Computed values

Calculations on VMoCl4 (P2/m, monoclinic) with MACE-MPA-0 (machine-learned potential) (remark: doubtful: it includes the strain energy of another functional's geometry) yield a formation energy per atom of -0.86 eV/atom.
Experimentally, unstrained SiC (4H, P63mc) has a band gap of 3.26 eV (below 5 K). Calculations on 4H-SiC (+2.4% shear strain between [11-20] and [1-100]) with GFN1-xTB (tight binding) yield a computed band gap Eg of 2.31 eV.
Calculations on Cs2CaH2Cl2 (P4/mmm, tetragonal) with PBE+D3(BJ) yield a static dielectric constant ε0 of 6.3.
Calculations on CrTi3MoN5 (I4mm, tetragonal) (on the lattice of CrTi3ZrN5) with AM05 yield a near-Fermi-level density of states (DOS, window half-width ≈ 0.2 eV) of 0.470 states/eV per atom, a spin polarization near the Fermi level of -3.90 % and a max. atomic spin moment ms of 2.365 Bohr magnetons.
With MACE-MPA-0 (machine-learned potential), we obtain for Hf4Zr3N7 (R-3m, rhombohedral) (-0.5% uniaxial strain along [0001]) a volume of 11.9 Å³/atom.
With AM05, we obtain for Pb2ZrTiO6 (P4mm, tetragonal) (+0.8% biaxial strain in the (001) plane) a volume of 13.5 Å³/atom.
With DFT (PBE), we obtain for rhombohedral GeSe a second-order elastic constant C33 of 33.91 GPa, a second-order elastic constant C44 of 27.50 GPa, a Poisson's ratio νH in the Hill approximation of 0.221, a longitudinal wave speed cL in a polycrystal of 3.570 km s⁻¹, a polycrystalline transverse sound velocity of 2.137 km s⁻¹ and a θD from elastic constants of 245.2 K.
With DFT (PBEsol), we obtain for Fe3Co4Pt (Cmmm, orthorhombic) a volume of 11.6 Å³/atom.
Calculations on TaNbP2 (Pc, monoclinic) (-2% biaxial strain in the (001) plane) with PET-OMat-S+D3(BJ) (machine-learned potential) (remark: without LO-TO splitting) yield a highest optical phonon frequency at Γ of 436 cm^-1.
Calculations on In2AlPAs2 (I-4m2, tetragonal) with DFT-LDA yield an electron band mass of 0.05 m_0.
With PBE+U, we obtain for CsSi3VO9 (P-6c2) a formation energy per atom of -2.90 eV/atom.
With PET-MAD-S 1.6+D3(BJ) (machine-learned potential), we obtain for TlGaSeTe (P-6m2, hexagonal) a Voigt–Reuss–Hill shear modulus of 14.34 GPa, an E_Hill of 36.79 GPa, a second-order elastic constant C11 of 66.18 GPa, a second-order elastic constant C12 of 22.18 GPa, a second-order elastic constant C13 of 10.75 GPa and a second-order elastic constant C33 of 43.45 GPa.
With HSE03, we obtain for Na3ScF2Br4 (I4/mmm, tetragonal) a computed band gap Eg of 4.70 eV.
With PET-OMat-S (machine-learned potential), we obtain for C15 ScIr2 a longitudinal wave speed cL in a polycrystal of 4.908 km s⁻¹, a polycrystalline transverse sound velocity of 2.620 km s⁻¹ and a θD from elastic constants of 339.4 K.
Calculations on Ca2Mg4AsBi3 (Cm, monoclinic) (+2.4% uniaxial strain along [001]) with SCAN yield a computed band gap Eg of 0.55 eV.
Calculations on Cs2ClBr (P4/mmm, tetragonal) (+3% biaxial strain in the (001) plane) with PBEsol+D3(BJ) yield a hole conductivity effective mass (directional harmonic mean) of 0.941 m_0, a strain energy of 7.375 meV per atom and a direction-averaged in-plane stress σip (positive for tension) of 1.187 GPa.
Calculations on InGaAl2Sb4 (P3m1, trigonal) with r2SCAN meta-GGA yield a computed band gap Eg of 0.33 eV.
When unstrained Ni (Fm-3m) is measured, the ordered moment is 0.62 μB (for Ni, neutron scattering). With DFT (PBEsol), we obtain for fcc Ni (+1.5% biaxial strain in the (001) plane) a near-Fermi-level density of states (DOS, window half-width ≈ 0.2 eV) of 1.732 states/eV per atom, a mean magnitude of the group velocity on the Fermi surface of 2.781 10⁵ m/s, a spin polarization near the Fermi level of -79.58 % and a max. atomic spin moment ms of 0.717 Bohr magnetons.
With DFT (PBEsol), we obtain for SnSi2O6 (C2/c, monoclinic) (+0.5% biaxial strain in the (100) plane) a static dielectric constant ε0 of 7.1.
In experiments on ThZn2 (P6/mmm), a = 4.497, c = 3.718 Å (diffraction). With r2SCAN meta-GGA, we obtain for ThZn2 (P6/mmm, hexagonal) a unit-cell edge length a of 4.513 Å, a unit cell dimension c of 3.650 Å, a crystal density of 9.356 g/cm^3, an average distance from each atom to its closest neighbor of 2.798 Å, a shortest Th–neighbor distance in the first coordination shell of 3.181 Å and a maximum first-shell bond length around thorium of 3.650 Å.
With DFT (PBEsol), we obtain for ilmenite-type MgTiO3 (remark: doubtful) an electron band mass of 3.35 m_0.
In experiments on unstrained LaAlO3 (Pm-3m), the volume is 11.08 Å³/atom (diffraction). Calculations on cubic perovskite LaAlO3 (+2% biaxial strain in the (001) plane) with DFT (PBE) yield a volume of 11.4 Å³/atom.
With r2SCAN+rVV10, we obtain for ZrGeTe (P4/nmm) (-1.2% uniaxial strain along [001]) a strain energy of 0.907 meV per atom and a longitudinal stress in uniaxial tension (+) or compression (−) of -1.229 GPa.
With DFT (PBEsol), we obtain for SrAl2ZrO6 (R32, rhombohedral) a crystal density of 5.359 g/cm^3, an average distance from each atom to its closest neighbor of 1.956 Å, a unit-cell edge length a of 5.261 Å, a unit cell dimension c of 12.75 Å and a mean bond length between the Zr site and its 3 nearest neighbours of 2.066 Å.